Calculated properties

GaBr$_2$Cl (P1, triclinic) was studied in LDA, where its formation energy from the elements equals -1.20 eV per atom.
Within GGA-PBEsol, Rb$_2$CaBrClI$_2$ (Immm, orthorhombic) is found to have a formation energy from the elements of -1.95 eV per atom.
Ag3Au3H4F2 (Cm) was studied in vdW-DF2, where its formation energy from the elements equals -0.34 eV per atom.
Within r²SCAN+SOC, Nb$_2$WRuC$_4$ (P3m1, trigonal) is found to have a formation energy from the elements of -0.05 eV per atom.
Within GGA-PBEsol, Y$_3$Ni$_2$Cu (P4/mmm, tetragonal) is found to have a formation energy from the elements of -0.31 eV per atom.
Within PET-MAD-S 1.6 (machine-learned potential), FrNbN2 (Fd-3m) is found to have a formation energy from the elements of -0.98 eV per atom.
V$_2$H (C222, orthorhombic) was studied in SOGGA, where its formation energy from the elements equals -0.21 eV per atom.
Mg$_2$LiInS$_4$ (I$\bar{4}$2m, tetragonal) was studied in r²SCAN, where its formation energy from the elements equals -1.41 eV per atom.
ScMgAlO4 (R3m) was studied in r²SCAN+rVV10 (remark: doubtful: it includes the strain energy of another functional's geometry), where its formation energy from the elements equals -3.44 eV per atom.
Within r²SCAN, Ga$_2$AlPSb$_2$ (Imm2, orthorhombic) is found to have a formation energy from the elements of -0.31 eV per atom.
Y$_2$Zn$_6$Ga (P$\bar{3}$m1, trigonal) was studied in PET-MAD-S 1.6 (machine-learned potential), where its formation energy from the elements equals -0.40 eV per atom.
Ag$_2$TlPBr$_6$ (R$\bar{3}$, rhombohedral) was studied in rSCAN (remark: doubtful: it includes the strain energy of another functional's geometry), where its formation energy from the elements equals -0.56 eV per atom.
Within TPSS, In$_4$N$_3$As (Pmm2, orthorhombic) (remark: doubtful: it includes the strain energy of another functional's geometry) is found to have a formation energy from the elements of 0.15 eV per atom.
Within GGA-PBEsol, SrCaAu$_2$P$_2$ (Imm2, orthorhombic) is found to have a formation energy from the elements of -0.93 eV per atom.
PtGe (P2$_1$3, cubic) was studied in HSE, where its formation energy from the elements equals -0.38 eV per atom. Experiment gives PtGe (Pnma) a formation enthalpy of -90.79 kJ/mol (direct synthesis calorimetry).
GePb4C4Sn (I-4) was studied in AM05+SOC (remark: doubtful: it includes the strain energy of another functional's geometry), where its formation energy from the elements equals 1.23 eV per atom.